| Compound | Space group | Functional | Remark | Energy of formation [eV/atom] | experiment |
|---|---|---|---|---|---|
| Al3B5Sb8 | P3m1 | PBE+D3(BJ) | - | 0.42 | - |
| B32 LiCd | - | r2SCAN | - | -0.28 | - |
| In2GaN3 | #119 | LDA | doubtful: it includes the strain energy of another functional's geometry | -0.49 | - |
| MgZnO2 | #8 | LDA | - | -2.19 | - |
| NbTaW2Mo4 | R-3m | PET-OMat-S (machine-learned potential) | - | -0.11 | - |
| NaBr | #221 | PET-MAD-S 1.6 (machine-learned potential) | - | -1.75 | NaBr (Fm-3m): formation enthalpy = -361 kJ/mol (compiled standard enthalpy) |
| Sn3GeSi2 | Imm2 | PBE | - | 0.13 | - |
| CSiO4 | #187 | SevenNet-0+D3(BJ) (machine-learned potential) | - | -1.72 | - |
| SnSi3 | #160 | PBEsol | - | 0.13 | - |
| GeScBiTe4 | #66 | r2SCAN | - | -0.49 | - |
| Sc2InN3 | #12 | PBE | - | -1.14 | - |
| HfGeSi2O8 | #47 | PBEsol | - | -2.59 | - |
| ScAsO4 | #88 | r2SCAN | doubtful: it includes the strain energy of another functional's geometry | -2.50 | - |
| ZrMoTi2Si4 | #25 | PW91 | doubtful: it includes the strain energy of another functional's geometry | -0.39 | - |
| ScAlSe2Te | #160 | MACE-MPA-0 (machine-learned potential) | doubtful: it includes the strain energy of another functional's geometry | -1.05 | - |
| W3TeO12 | Amm2 | PBE | doubtful: it includes the strain energy of another functional's geometry | -1.79 | - |
| LaYAl2O6 | #44 | PBEsol | - | -3.46 | - |
| YLuO3 | #194 | PBE | - | -3.59 | - |
| TiNiCuGa | #99 | PW91 | doubtful: it includes the strain energy of another functional's geometry | -0.26 | - |
| Sn5Si9 | #160 | MACE-MPA-0 (machine-learned potential) | - | 0.15 | - |
| Sn2ZrPbO6 | Fm-3m | MACE-MPA-0 (machine-learned potential) | - | -1.64 | - |
| In2GaAlS6 | #8 | r2SCAN | - | -0.86 | - |
| Ga4P3N | P-43m | PET-MAD-S 1.6 (machine-learned potential) | - | -0.39 | - |
| LaAgO3 | #185 | MACE-MPA-0 (machine-learned potential) | doubtful | -1.87 | - |